Simulation summary

[rev-vdW-DF2] triclinic Se2S in P1, #1, -3.6% (001) biaxial strain, out-of-plane dimension fixed: hole mass (harmonic mean over directions) = 0.525 m_e, energy relative to the unstrained cell = 6.766 meV/atom, mean in-plane stress, positive in tension = -1.062 GPa
[optB88-vdW] tetragonal CH4As2O in P-42_1m, #113, pressurized to 3 GPa: hole mass (harmonic mean over directions) = 1.214 m_e
[PBEsol+D3(BJ)] 3R-Lu2CCl2, pressurized to 2 GPa: hole mass (harmonic mean over directions) = 0.839 m_e
[r²SCAN] wurtzite InP in P6_3mc, #186, under +0.75% shear between [0001] and [1-100]: hole mass (harmonic mean over directions) = 0.206 m_e, energy relative to the unstrained cell = 0.129 meV/atom, shear stress = 0.213 GPa; vs measured: InP (P63mc): hole mass = 0.81 m_e (nanostructure, along c, magneto-photoluminescence up to 29 T)
[GGA-PBEsol] monoclinic Cs4Pb4I3Cl9 in Pm, #6 (remark: doubtful): hole mass (harmonic mean over directions) = 1.657 m_e
[rVV10] triclinic C7H5NO5 in P-1, #2, +1.5% (001) biaxial strain, out-of-plane dimension fixed (remark: doubtful): hole mass (harmonic mean over directions) = 3.738 m_e
[GGA-PBEsol] LiBi2NbSe6 in C2/m (remark: doubtful: the gap is so narrow that the bands may be inverted): hole mass (harmonic mean over directions) = 0.334 m_e
[GGA-PBEsol] orthorhombic Ga4AlB3P8 in Pmm2, #25 (remark: doubtful: the gap is so narrow that the bands may be inverted): hole mass (harmonic mean over directions) = 0.256 m_e
[LDA] hexagonal KVSe2 in P6_3/mmc, #194: hole mass (harmonic mean over directions) = 0.859 m_e, shear modulus (Hill average) = 44.39 GPa, Young's modulus (Hill average) = 109.3 GPa, elastic constant C11 = 121.8 GPa, elastic constant C12 = 42.92 GPa
[rVV10] triclinic C32H34N2O2S2 in P-1, #2, pressurized to 3 GPa (remark: doubtful): hole mass (harmonic mean over directions) = 7.001 m_e
[mBEEF] monoclinic BaAg2SiS3Se in P2_1, #4: hole mass (harmonic mean over directions) = 0.552 m_e
[r²SCAN] trigonal NaLiZnO2 in P3m1, #156, uniaxially strained by -3.6% along [0001], zero transverse strain: hole mass (harmonic mean over directions) = 1.085 m_e, energy relative to the unstrained cell = 6.051 meV/atom, uniaxial stress, positive in tension = -4.977 GPa
[AK13] triclinic Nb2O5 in P-1, #2, pressurized to 12 GPa: hole mass (harmonic mean over directions) = 1.278 m_e
[r²SCAN] trigonal CdZn2Se2Te in P3m1, #156: hole mass (harmonic mean over directions) = 0.294 m_e
[GGA-PBEsol] KBaHgSb in P-43m: hole mass (harmonic mean over directions) = 0.310 m_e
[GGA-PBEsol] monoclinic Rb3KCu2As2 in Pm, #6 (remark: doubtful): hole mass (harmonic mean over directions) = 1.879 m_e